Computed values

According to PET-OMat-S (machine-learned potential), tetragonal MoNi (#123) has a bulk modulus B0 of 229 GPa.
According to DFT-PBE, rhombohedral ordered Mg0.5Zn0.5O (#160) ((0001) biaxial strain, ε = -4.5%) (remark: without LO-TO splitting) has a highest optical phonon frequency at Γ of 568 cm-1.
At the DFT-r2SCAN level, orthorhombic Al2In2N3P (#25) (+2.25% equibiaxial strain in (001), other strain components zero) shows a near-Fermi-level density of states (DOS, window half-width ≈ 0.2 eV) of 0.060 states/eV per atom, an E_strained − E_unstrained of 13.37 meV/atom and a half-trace of the in-plane stress tensor (compression negative) of 6.268 GPa.
At the DFT-PBE level, rutile MgF2 shows a low-frequency dielectric constant of 5.4. In experiments on it, the static permittivity is 5.5.
According to r2SCAN+rVV10, orthorhombic LiF2 (#64) has a cell volume per atom of 9.3 A^3/atom.
At the MS2 level, rock-salt LaSe (Fm-3m) shows a cell volume per atom of 27.9 A^3/atom. In experiments on LaSe (Fm-3m), the volume is 27.65 Å³/atom (diffraction).
According to DFT-PBE, tetragonal VGeSi (#107) has a near-Fermi-level density of states (DOS, window half-width ≈ 0.2 eV) of 0.415 states/eV per atom.
At the DFT-PBE level, orthorhombic Ru2SrBaO6 (#44) ((001) biaxial strain, ε = -0.8%) shows a near-Fermi-level density of states (DOS, window half-width ≈ 0.2 eV) of 0.388 states/eV per atom, a DOS spin polarization near EF of -39.44 %, a largest on-site spin moment of 1.326 μB, an E_strained − E_unstrained of 1.604 meV/atom and a half-trace of the in-plane stress tensor (compression negative) of -2.269 GPa.